{"formula": "CrFe₂AlC (chromium iron aluminum carbide)", "sg": "#123", "case": "Mn-for-Fe substitution (Mn(Fe)), site fraction 1/12", "xc": "HSE06 hybrid DFT", "density of states within about 0.4 eV of the Fermi level [states/eV per atom]": 0.290, "spin polarisation near the Fermi level [%]": -10.82, "net spin moment of the cell [μB]": 44.94, "largest spin moment on one atom [μB]": 3.419}
{"formula": "LaPdZn₁₁ intermetallic", "sg": "#2", "xc": "r2SCAN meta-GGA", "density of states within about 0.4 eV of the Fermi level [states/eV per atom]": 0.317}
{"formula": "GdNbO4", "sg": "I41/a", "measured": "GdNbO4 (monoclinic fergusonite, C2/c): band gap 4.93 eV (powder, UV-vis diffuse reflectance)", "xc": "HSE06 hybrid DFT", "computed band gap [eV]": 5.47}
{"formula": "Fe5Co2Pt2Ni", "sg": "P4mm", "case": "(110) surface, 3.8 Å film", "xc": "MACE-MPA-0 (machine-learned potential)", "surface energy [J/m²]": 2.05}
{"formula": "Cd₄Hg₃Te₇ (cadmium mercury telluride)", "sg": "#8", "case": "Cl-for-Te substitution (Cl(Te)) (site 1 of 7), site fraction 1/21", "xc": "r2SCAN meta-GGA", "remark": "doubtful: a label or description may not fit the structure that was computed", "mean distance from the doped site to its 4 nearest neighbours [Å]": 3.023}
{"formula": "CdZn2STeSe", "sg": "Cm", "xc": "HSE06 hybrid DFT", "energy of mixing from CdZn2STe2 and CdZn2SSe2 in the P3m1 structure [meV/atom]": 6.658}
{"formula": "AuSb (gold antimonide)", "sg": "#225", "case": "(110) surface, 10.0 Å thin film", "xc": "DFT-LDA", "remark": "doubtful: it includes the strain energy of another functional's geometry", "surface energy [J/m²]": 0.90}
{"formula": "Cd7HgS7Se", "sg": "Cm", "case": "neutral S vacancy (site 4 of 5), 32-atom cell, from the pure elements", "xc": "HSE06 hybrid DFT", "remark": "doubtful: it includes the strain energy of another functional's geometry", "formation energy [eV]": 2.97}
{"formula": "CuHg₂GaTe₄ (copper mercury gallium telluride)", "sg": "#82", "xc": "r2SCAN meta-GGA", "lattice constant a [Å]": 6.325, "lattice constant c [Å]": 12.44}
{"formula": "Zr₂Pt₃Si₄ (zirconium platinum silicide)", "sg": "#14", "case": "neutral Si antisite on the Pt site (Si(Pt)) (7-fold site), pure-element reservoirs, 36-atom supercell", "xc": "GGA-PBEsol", "formation energy [eV]": 1.91}
{"formula": "Cu₂CdSiS₂Te₂", "sg": "#42", "xc": "HSE06 hybrid DFT", "volume [Å³ per atom]": 23.6}
{"formula": "A15 Ti₃Au", "case": "In-for-Ti substitution (In(Ti)), site fraction 1/24", "xc": "r2SCAN meta-GGA", "lattice constant a [Å]": 5.103, "mean distance from the doped site to its 14 nearest neighbours [Å]": 3.002, "change in volume per atom [%]": 1.101}
{"formula": "Rb₂ZnGe (rubidium zinc germanide)", "sg": "#63", "case": "neutral Zn vacancy (V(Zn)), pure-element reservoirs, 32-atom supercell", "xc": "r2SCAN+D3(BJ)", "formation energy [eV]": 1.73}
{"formula": "H₂HgNCl", "sg": "#51", "xc": "r2SCAN+D3(BJ)", "formation energy [eV per atom]": -0.44}
{"formula": "Ca₂ZrSnS₆ (calcium zirconium tin sulfide)", "sg": "#14", "case": "(010) surface, 3.5 Å thin film", "xc": "r2SCAN meta-GGA", "ionization energy [eV]": 5.59}
{"formula": "Cd₄Hg₃S₆Se", "sg": "#160", "case": "neutral S vacancy (V(S)) (site 6 of 6), pure-element reservoirs, 42-atom supercell", "xc": "TM", "remark": "doubtful: it includes the strain energy of another functional's geometry", "formation energy [eV]": 1.79}
{"formula": "cubic SrTiO3", "sg": "Pm-3m", "case": "Gd substituting for Ti, 1 in 8", "xc": "r2SCAN meta-GGA", "net spin moment of the cell [μB]": 6, "largest spin moment on one atom [μB]": 6.531}
{"formula": "Ti₂Nb intermetallic", "sg": "#139", "xc": "DFT-LDA", "density of states within about 0.2 eV of the Fermi level [states/eV per atom]": 1.720, "mean Fermi velocity [10⁵ m/s]": 2.688}
{"formula": "Ca₂YZn₃ intermetallic", "case": "(110) slab, thickness t ≈ 8 Å", "xc": "r2SCAN meta-GGA", "density of states within about 0.2 eV of the Fermi level [states/eV per atom]": 0.907}
{"formula": "Sn9Ge3Si8", "sg": "C2", "xc": "PET-OMat-S (machine-learned potential)", "shear modulus (Hill average) [GPa]": 33.28, "Young's modulus (Hill average) [GPa]": 82.20, "highest zone-centre vibration of the computed cell [cm⁻¹]": 385.8, "energy of mixing from Ge3Si2 and Sn3Si2 in the Imm2 structure [meV/atom]": 10.23, "Poisson's ratio (Hill average)": 0.235, "Vickers hardness (empirical estimate) [GPa]": 5.025}
{"formula": "PbBi2S4", "sg": "R-3m", "case": "neutral Bi interstitial, 28-atom cell, from the pure elements", "xc": "optB88-vdW", "remark": "doubtful: it includes the strain energy of another functional's geometry", "formation energy [eV]": 3.02}
{"formula": "Cs₂NbCl₄I₂", "sg": "#139", "xc": "PBEsol+DMFT", "largest lasting moment of a d shell in the paramagnet [μB]": 0.954, "largest instantaneous moment of a d shell [μB]": 1.646}
{"formula": "Zn₂Sn₂PSb₃", "sg": "#5", "case": "Ga-for-Zn substitution (Ga(Zn)), site fraction 1/8", "xc": "r2SCAN meta-GGA", "lattice constant a [Å]": 13.75, "lattice constant b [Å]": 6.190, "lattice constant c [Å]": 6.175, "mean distance from the doped site to its 4 nearest neighbours [Å]": 2.610, "change in volume per atom [%]": 1.098}
{"formula": "Mn₄AlGe (manganese aluminum germanide)", "sg": "#26", "xc": "r2SCAN meta-GGA", "remark": "doubtful: the cells may differ in a second way, such as a distortion that only some of them made, so their differences needn't come from the stated change", "density of states within about 0.4 eV of the Fermi level [states/eV per atom]": 0.627, "spin polarisation near the Fermi level [%]": -36.30, "largest spin moment on one atom [μB]": 3.479}